First-principles data

According to PBEsol, GeS$_2$Sn (P4/mmm) has an elastic tensor component C$_{44}$ of 23.71 GPa, an isotropic Poisson ratio (VRH) of 0.252, a longitudinal acoustic velocity (polycrystalline average) of 4.867 km/s, a polycrystalline transverse sound velocity of 2.804 km/s and a Debye temperature from elastic constants of 333.4 K.
At the PET-OMat-S (machine-learned potential) level, B2 FeRh (remark: without LO-TO splitting) shows a maximum zone-center phonon frequency (no LO-TO splitting) of 191 cm-1.
According to PBE, ILi (Fm-3m) (at 2 GPa) (remark: without LO-TO splitting) has a maximum zone-center phonon frequency (no LO-TO splitting) of 173 cm-1. In experiments on ILi (Fm-3m), the highest zone-centre phonon is 144 cm⁻¹ (film, far-infrared transmission).
At the HSE06 level, InN$_2$Sc (R-3m) shows a theoretical E$_g$^dir of 3.502 eV.
According to PET-OMat-S (machine-learned potential), LaSbAl2O6 (R3) (remark: without LO-TO splitting) has a maximum zone-center phonon frequency (no LO-TO splitting) of 744 cm-1.
At the PBE level, a sheet of HfNCl shows a theoretical E$_g$^dir of 2.497 eV.
According to PBE, TiIn (P4/mmm) (-0.75% uniaxial strain along [100]) has a D(E) averaged from about 0.2 eV below to about 0.2 eV above E$_F$ of 0.837 states/eV per atom, a mean Fermi speed of 3.567 10⁵ m/s, a ΔE vs. the undeformed cell of 0.499 meV per atom and a stress along the uniaxial loading direction (positive for tension) of -1.063 GPa.
At the PBE level, Hf$_2$Mo$_3$N$_8$Ti$_3$ (Pm) (at 10 GPa) shows an average volume per atom of 10 Å^3/atom.
According to PBEsol, La$_2$MgNi$_2$ (P4/mbm) (-1% equibiaxial strain in (001)) has a unit-cell parameter a of 7.415 Å, a lattice parameter c of 3.906 Å, a density ρ of 6.487 g cm⁻³, a nearest-neighbor distance averaged over all atoms of 2.778 Å, a shortest bond length from La to its first coordination sphere of 2.913 Å and a longest La–X distance (X = first-shell neighbor) of 2.949 Å. When unstrained La2MgNi2 (Mo2FeB2 type, P4/mbm) is measured, a = 7.645 Å.
According to PBE, MgO$_6$PtSr$_3$ (R-3c) (uniaxial [1-100] strain of -0.8%) has an average volume per atom of 14 Å^3/atom. As measured, unstrained MgO6PtSr3 (R-3c) has a volume of 13.56 Å³/atom (293 K, diffraction).
According to PET-OMAD-S (machine-learned potential), HfSi2N4 (Cc) (-3.6% uniaxial strain along [100], other dimensions held) has a ΔE vs. the undeformed cell of 14.49 meV per atom and a stress along the uniaxial loading direction (positive for tension) of -12.34 GPa.
At the MEAM (force field) level, 33R-SiC (R3m) (+3% uniaxial strain along [11-20]) shows a ΔE vs. the undeformed cell of 10.03 meV per atom and a stress along the uniaxial loading direction (positive for tension) of 10.28 GPa.
At the LDA level, AlGa3Sb4 (P-43m) (remark: doubtful: it includes the strain energy of another functional's geometry) shows a formation energy of -0.1 eV per atom.
According to r2SCAN, AgMg$_2$Pd (P4/mmm) (remark: without LO-TO splitting) has a maximum zone-center phonon frequency (no LO-TO splitting) of 284 cm-1.
According to PBE, Mg$_2$O$_5$Zn$_3$ (R3m) (-2.4% equibiaxial strain in (0001)) has a theoretical E$_{gap}$ of 1.2 eV. Experiment gives Zn0.6Mg0.4O (alloy, wurtzite, P63mc) an optical gap of 4.35 eV (film, 298 K, approximate, excitonic absorption edge, barrier layers, optical transmittance).
According to BLYP, Co$_2$P$_2$TiZr (P-4m2) has a theoretical E$_g$^dir of 1.378 eV.
At the PBEsol level, Ti3Co3GeSi2 (P-6) shows an average volume per atom of 13 Å^3/atom.
According to PET-OMat-S+D3(BJ) (machine-learned potential), gray selenium (Se) (+0.8% equibiaxial strain in (10-10)) has a softest optical mode frequency at q = 0 (negative if unstable) of 112.3 cm-1.
At the PET-MAD-S 1.6 (machine-learned potential) level, AlO$_4$Ta (C2/m) (uniaxial [010] strain of +4.5%) shows an average volume per atom of 12 Å^3/atom. In the lab, unstrained AlO4Ta (C2/m) shows a volume of 11.73 Å³/atom (diffraction).
At the rigid-ion Morse (force field) level, O$_6$SnSr$_2$Zr (C2/m) (-0.75% equibiaxial strain in (001)) shows an average volume per atom of 14 Å^3/atom.
According to GW (G0W0 from PBE), tetragonal HfO$_2$ has a theoretical E$_{gap}$ of 6.3 eV. In experiments on HfO2 (phase not stated), the band gap is 5.8 eV.
At the r2SCAN level, In$_3$Li (Pm-3m) shows a D(E) averaged from about 0.2 eV below to about 0.2 eV above E$_F$ of 0.385 states/eV per atom.
According to PBEsol, AsAuCa$_2$ (Fm-3m) (-3% equibiaxial strain in (110)) has a ΔE vs. the undeformed cell of 16.32 meV per atom and an average in-plane stress (tensile positive) of -4.002 GPa.
At the MACE-MPA-0 (machine-learned potential) level, AlCoMnNb (F-43m) (-1% equibiaxial strain in (001)) shows a softest optical mode frequency at q = 0 (negative if unstable) of 213.8 cm-1.